First-principles data

NiSi2 (space group Fm-3m), -2.25% uniaxial strain along [001]; GFN1-xTB (tight binding); V/N: 15.0 Å3/atom [expt.: unstrained NiSi2 (Fm-3m): volume 13.17 Å³/atom (diffraction)]